Computed values

When HfNbO₄ (R3̄m, rhombohedral) is calculated with DFT-r2SCAN, the average volume per atom is 10 A^3/atom.
We ran SevenNet-0 (machine-learned potential) on xanthoconite silver thioarsenite (-1% [001] uniaxial strain) and found that its average volume per atom is 23 A^3/atom. In experiments on unstrained Ag3AsS3 (C2/c), the volume is 21.53 Å³/atom (diffraction).
We ran SevenNet-l3i5 (machine-learned potential) on YBiIn₂O₆ (P3̄m1, trigonal) and found that its average volume per atom is 15 A^3/atom.
We ran DFT-PBE on PtNi₅Al₂ (R3̄m, rhombohedral) (remark: doubtful) and found that its average DOS within approximately ±0.2 eV of the Fermi level is 0.771 states/eV per atom.
We ran SevenNet-0 (machine-learned potential) on tantalum trialuminide (Pm3̄m, cubic) (remark: without LO-TO splitting) and found that its ω_max(Γ) is 268 cm⁻¹.
We ran DFT-r2SCAN on K₃LaBr₆ (Fm3̄m, cubic) (remark: doubtful) and found that its harmonic mean of the directional hole effective masses is 1.989 m_e.
We ran DFT (LDA) on ordered Hf₀.₇₅Zr₀.₂₅O₂ (P4̄m2, tetragonal) ((100) biaxial strain, ε = -1.5%) and found that its computed E_g (direct) is 4.135 eV.
When K₂TaBiO₆ (P4/mmm, tetragonal) is calculated with MACE-MPA-0 (machine-learned potential), the E_f is -2.0 eV atom⁻¹.
When ScTiO₃ (Pm3̄m, cubic) (at p = 4 GPa) is calculated with DFT (LDA), the average volume per atom is 10 A^3/atom.
We ran DFT-PBE on niningerite (magnesium sulfide) and found that its unit-cell parameter a is 5.224 Å, its mass density is 2.627 g/cm³, its average nearest-neighbor distance ⟨d_NN⟩ is 2.612 Å, its shortest center-to-vertex distance in the Mg coordination polyhedron is 2.612 Å and its maximum first-shell Mg–neighbour separation r_max is 2.612 Å. Measurements on it find a = 5.19 Å (cF8) and a density of 2.66 g/cm³ (NaCl type).
We ran PET-MAD-S 1.6 (machine-learned potential) on 24R-SiC (R3m) (+2.4% biaxial strain in the (10-10) plane) and found that its average volume per atom is 11 A^3/atom. In experiments on unstrained SiC (24-layer polytype, R3m), the volume is 10.37 Å³/atom (diffraction).
We ran DFT (LDA) on WC-type tungsten mononitride and found that its average DOS within approximately ±0.2 eV of the Fermi level is 0.482 states/eV per atom and its avg. Fermi velocity v_F is 7.380 10⁵ m/s.